Computed values

rev-vdW-DF2 predicts that 1T-TiS2 [P-3m1] has a formation enthalpy of -1.47 eV/atom. In experiments on it, the formation enthalpy is -407 kJ/mol (powder, thermochemical tables of Kubaschewski et al.). rVV10 gives CdI2-type tin(IV) selenide (remark: doubtful: the gap is so narrow that the bands may be crossed or inverted) a calculated VBM–CBM gap of 0.13 eV. As measured, SnSe2 (P-3m1) has a band gap of 1.03 eV (CdI2 type, single crystal, 77 K, indirect, forbidden transitions, phonon energy ignored, optical absorption edge). HSE06 hybrid DFT predicts that RbNa5As2 [Immm] has a formation enthalpy of -0.43 eV/atom. LDA (VWN) predicts that NdRh6Ge4 [P-6m2] (P = 12 GPa) has an average DOS within approximately ±0.4 eV of the Fermi level of 1.908 states/eV per atom. DFT (PBEsol) predicts that CoPtCu5 [Cm] (-1% biaxial strain in the (001) plane) has a V/N of 11.7 Å³/atom. PET-OMat-S (machine-learned potential) gives Ta4Nb3 [I4/mmm] a B_0 of 179 GPa. r2SCAN meta-GGA gives SnSi4 [I-4m2] (biaxially strained by -2% in the (001) plane) a V/N of 22.1 Å³/atom. r2SCAN+D3(BJ) predicts that Al3B5N8 [P-6m2] (P = 8 GPa) has a ΔV/V_0 of -16.37 %. DFT (PBEsol) gives U4ReOsAl6 [P-3m1] (uniaxial [0001] strain of +4.5%, laterally clamped) a magnetic moment per atom of 0.71 μB/atom. SevenNet-0 (machine-learned potential) gives SrNi2Ga2 [I4/mmm] a B_0 of 53 GPa. BLYP predicts that BaSrHfS4 [Cmmm] (-0.5% biaxial strain in the (001) plane) has a calculated VBM–CBM gap of 0.66 eV. DFT (PBEsol) gives PbCd3S2Se2 [R3m] a formation enthalpy of -0.49 eV/atom.